First-principles data

r2SCAN run on ZrSnF6 (space group R-3, no. 148) finished: average volume per atom = 20.4 Å3/atom [observed: ZrSnF6 (P2/c): volume 13.83 Å³/atom (295 K, diffraction)]
PBE run on TlMgAlF6 (space group Imma) finished: average volume per atom = 14.5 Å3/atom
HSE06 run on copper(III) fluoride (space group R-3c, no. 167) finished: average volume per atom = 11.4 Å3/atom
r2SCAN run on Fe3CoSi4 (space group R3), no spin finished: average volume per atom = 10.7 Å3/atom
r2SCAN run on Li3NiO3 (space group P42/mnm, no. 136) finished: average volume per atom = 9.5 Å3/atom
r2SCAN run on ordered K1.5Na1.5As (space group Pn-3m, no. 224) finished: average volume per atom = 26.8 Å3/atom
r2SCAN+rVV10 run on Na2Cd(SO4)2·2H2O (space group P21/c) finished: average volume per atom = 10.4 Å3/atom [observed: volume 10.84 Å³/atom (diffraction)]
r2SCAN+rVV10 run on La5C2I9 (space group Iba2, no. 45) finished: average volume per atom = 36.3 Å3/atom